Compound; Symmetry; System; lab value; Functional; Formation energy [eV/atom]
A15 V3Ga; -; -; -; rVV10; -0.1
Al2SiO4(OH)2; No. 62; -; -; DFT-PBEsol; -2.5
scheelite ZrGeO4; -; -; -; rVV10; -2.7
CdO; Fm-3m; -; formation enthalpy = -61 kcal/mol (NaCl structure); optB86b-vdW; -1.2
Lu5Ge3; No. 193; -; formation enthalpy = -744.8 kJ/mol (298.15 K); BEEF-vdW, with its ensemble's spread; -0.7
rocksalt ThS; -; -; formation enthalpy = -94.5 kcal/mol, or -2.05 eV/atom (single crystal, 298 K); HSEsol; -2.1
La10OSe14; No. 142; -; -; optB86b-vdW; -2.2
PbFCl-type LaOCl; -; -; formation enthalpy = -1018.8 kJ/mol (tetragonal, 298 K); DFT-PBE; -3.2
Ca3Fe2Si3O12; Ia-3d; -; formation enthalpy = -5761.6 kJ/mol (andradite, 298 K); DFT-PBEsol; -2.6
CsCl-type RuGa; -; -; formation enthalpy = -70.8 kJ/mol (give or take 0.024, by direct synthesis calorimetry); DFT (r2SCAN); -0.3
YNiAl2; No. 63; -; -; BLYP; -0.7
α-CaB4O7; -; -; formation enthalpy = -3360.3 kJ/mol, or -2.9023 eV/atom (single crystal, 298 K); DFT-PBEsol; -2.7
B20 CoSi; No. 198; -; formation enthalpy = -94.59 kJ/mol (298 K, Knudsen effusion mass spectrometry); BLYP; -0.3
PrScO3; Pnma; -; -; B3LYP; -3.8
orthorhombic PdS2; -; -; formation enthalpy = -81 kJ/mol (298 K, thermochemical tables); DFT (r2SCAN); -0.3
fluorite-type PrH2; -; -; formation enthalpy = -47.4 kcal/mol (298 K); PET-OMat (a learned potential that was trained on PBE), at its own relaxed structure and not DFT's; -0.6
α-Rh2O3; -; -; Rh2O3 (phase not stated): formation enthalpy = -91.5 kcal/mol, or -0.794 eV/atom (298 K); BLYP; -0.8
K2WO4; No. 12; on the r2SCAN structure; formation enthalpy = -1510.3 kJ/mol; RPA; -2.3
pseudowollastonite-type SrSiO3; -; -; formation enthalpy = -390.6 kcal/mol; r²SCAN+D4; -3.3
C15 NdPt2; -; -; formation enthalpy = -293.8 kJ/mol (powder, direct synthesis calorimetry); DFT-PBEsol; -1.0
tetragonal WSi2; -; -; formation enthalpy = -22.2 kcal/mol (298 K); hybrid DFT (HSE06); -0.4
β-pyrochlore CsOs2O6; -; -; -; HSE06+D3; -1.1
Cs2CO3; P21/c; -; formation enthalpy = -1139.7 kJ/mol, or -1.9687 eV/atom (298 K); DFT-PBEsol; -1.8
IrSn2; No. 225; -; -; DFT-PBEsol; -0.3
Hf2Au; No. 139; -; -; hybrid DFT (HSE06); -0.5
TaCl4; No. 12; -; formation enthalpy = -705 kJ/mol, or -1.461 eV/atom (monoclinic, 298 K); DFT-PBEsol; -1.4
B2 RuAl; No. 221; -; formation enthalpy = -124 kJ/mol, or -0.643 eV per atom (give or take 0.017, by direct synthesis calorimetry); SCAN; -0.8
spinel MnCr2S4; No. 227; -; -; vdW-DF3-opt2; -0.8
akimotoite (MgSiO3); -; -; formation enthalpy = -1509 kJ/mol (akimotoite, 298 K); r²SCAN+D4; -3.0
CdSb; No. 61; -; formation enthalpy = -15.1 kJ/mol, or -0.0781 eV/atom (298 K); DFT-PBE; 0.0
ErAG (Er3Al5O12); -; -; -; rVV10; -3.5
CuAlTe2; I-42d; -; -; BEEF-vdW; -0.3